Computed values

In the lab, ErVO4 (I41/amd) shows a = 7.1, c = 6.279 Å (zircon). At the revPBE level, zircon-type ErVO₄ shows a lattice constant a of 7.191 Å and a lattice constant c of 6.309 Å.
In the lab, LaRhO3 (Pnma) shows a band gap of 1.35 eV. According to HSE06, perovskite LaRhO₃ (on the r2SCAN structure) has a computed band gap of 2.14 eV.
At the HSE06 level, Hg7InS6Cl5 in P-1 (on the r2SCAN+rVV10 structure) shows a computed least direct gap of 2.53 eV.
In experiments on CsBa2SnS4Cl (P21/c), the volume is 30.44 Å³/atom (153 K, diffraction). According to HSE06, CsBa₂SnS₄Cl in P2₁/c, #14 has a volume of 31.6 Å³ per atom.
According to HSE06+D3, ThMn12-type TiBe₁₂ has an elastic constant C33 of 367 GPa, an elastic constant C44 of 158 GPa and an elastic constant C66 of 141 GPa.
According to G0W0 from r2SCAN, plus r2SCAN's shift by spin-orbit coupling, spinel CdIn₂O₄ in Fd-3m, #227 (on the r2SCAN structure) has a computed band gap of 2.73 eV.
Experimentally, HfPd3 (P63/mmc) has a formation enthalpy of -354 kJ/mol. According to BEEF-vdW, with its ensemble's spread, D024 HfPd₃ in P6₃/mmc, #194 has a formation energy of -0.83 eV per atom.
In the lab, Fe3O4 (Fd-3m) shows a cohesive energy of 4.97 eV per atom. According to r2SCAN+rVV10, cubic Fe₃O₄ has a cohesive energy of 5.42 eV per atom.
As measured, NaF (Fm-3m) has a = 4.61 Å (rocksalt). According to AM05, rock-salt NaF in Fm-3m, #225 has a lattice constant a of 4.683 Å.
As measured, CaV2O6 (C2/m) has a formation enthalpy of -2329 kJ/mol (298 K, Kubaschewski's thermochemical tables). According to BLYP, CaV₂O₆ in C2/m, #12 (remark: it relaxed far from the starting structure) has a formation energy of -2.80 eV per atom.
In experiments on RhPb (P6/mmm), the volume is 20.61 Å³/atom (diffraction). At the LAK level, RhPb in P6/mmm shows a volume of 22.7 Å³ per atom.
According to AM05, Fe₂B₂O₅ in P-1, #2 has a spin moment of Fe of 3.34 μB.
As measured, LiGaO2 (Pna21) has a refractive index of 1.7617 (single crystal, at 620 nm, greatest principal value). At the r2SCAN+D3 level, β-LiGaO₂ (remark: of the electrons alone, at long wavelengths) shows a refractive index of 1.76 and a birefringence of 0.0313.
At the r2SCAN-L level, chalcopyrite MgSiP₂ shows a formation energy of -0.49 eV per atom.
Measurements on Tl3AsS4 (Pnma) find a = 8.894, b = 10.855, c = 9.079 Å (diffraction, on the paper's own axes). At the r2SCANh level, Tl3AsS4 in Pnma shows a lattice constant a of 9.050 Å, a lattice constant b of 10.982 Å and a lattice constant c of 9.209 Å.
In the lab, Ca3Cr2Si3O12 (Ia-3d) shows a bulk modulus of 162 GPa (uvarovite, garnet, single crystal, 298 K, adiabatic). According to r2SCAN+D3, uvarovite (Ca₃Cr₂Si₃O₁₂) has a bulk modulus of 165 GPa.